DFT results

CaAgCu (P4/nmm, #129) was studied in DFT (r2SCAN), where its calculated VBM–CBM gap equals 0.00 eV.
ordered Cs0.5Na0.5LaO2 (P-6m2, #187) was studied in DFT (PBEsol), where its V/N equals 18.4 Å³/atom.
HfMoSn2S8 (C2/m) (-0.75% biaxial strain in the (010) plane) was studied in optB88-vdW, where its calculated VBM–CBM gap equals 0.00 eV.
TiSnPtSe6 (P312) (at 3 GPa) was studied in PBEsol+DMFT, where its largest paramagnetic-state d-shell local moment at long times equals 0.103 μB, its maximum equal-time d-shell moment equals 1.431 μB and its quasiparticle mass enhancement equals 1.095.
Within DFT-LDA, Mg2MnI6 (C2/m, #12) (with the lattice vectors of Mg2CaI6) is found to have a largest atomic spin magnetic moment of 4.729 μB.
MgCdSe2 (I-42d) was studied in hybrid DFT (HSE06), where its mass per unit volume equals 4.428 g/cc, its mean nearest-neighbour distance equals 2.598 Å, its a equals 6.041 Å, its c-axis lattice parameter equals 12.11 Å and its mean Cd–neighbor distance (4 nearest neighbors) equals 2.660 Å.
Within r2SCAN+rVV10, B2 RhAl (Pm-3m, #221) is found to have a N(E) within ~0.2 eV of EF of 0.255 states/eV per atom and a Fermi-surface average of vF of 5.929 10⁵ m/s.
NbIrCo (P6_3/mmc, #194) was studied in DFT-LDA, where its N(E) within ~0.2 eV of EF equals 0.776 states/eV per atom.
PbSb2O6-type MnSb2O6 was studied in hybrid DFT (HSE06), where its largest atomic spin magnetic moment equals 4.552 μB. In experiments on MnSb2O6 (P321), the ordered moment is 4.12 μB (for Mn, 6 K, neutron powder diffraction).
Within SG4, In2Ga2NAs3 (Cm, #8) is found to have a V/N of 21.6 Å³/atom.
Within DFT (PBEsol), ordered K3AuSe0.5S1.5 (R3, #146) is found to have an average electron effective mass of 0.49 m₀.
Within DFT (r2SCAN), RbY2InS4 (P-6m2, #187) ((11-20) biaxial strain, ε = -2%) is found to have an a of 3.976 Å, a c-axis lattice parameter of 14.86 Å, a mass per unit volume of 4.064 g/cc, a mean nearest-neighbour distance of 2.846 Å, a minimum distance from Y to its nearest neighbors of 2.728 Å and a d_max from Y to its first coordination shell of 2.758 Å.
Within r2SCAN+D3(BJ), HfS3 (P21/m) (+1.5% uniaxial strain along [010]) is found to have a minimum optical phonon frequency ω_min at the Γ point (imaginary modes negative) of 73.38 cm-1.
ZnHfO3 (R3c, #161) (ε_[1-100] = +0.75%, uniaxial) was studied in HISS, where its calculated lowest direct band-gap energy E_dir equals 6.333 eV.
TaVW4Mo2 (P-4m2, #115) was studied in DFT (r2SCAN), where its V/N equals 15.7 Å³/atom.
ZnBr3 (C2, #5) was studied in hybrid DFT (HSE06), where its formation energy from the elements equals -0.84 eV/atom.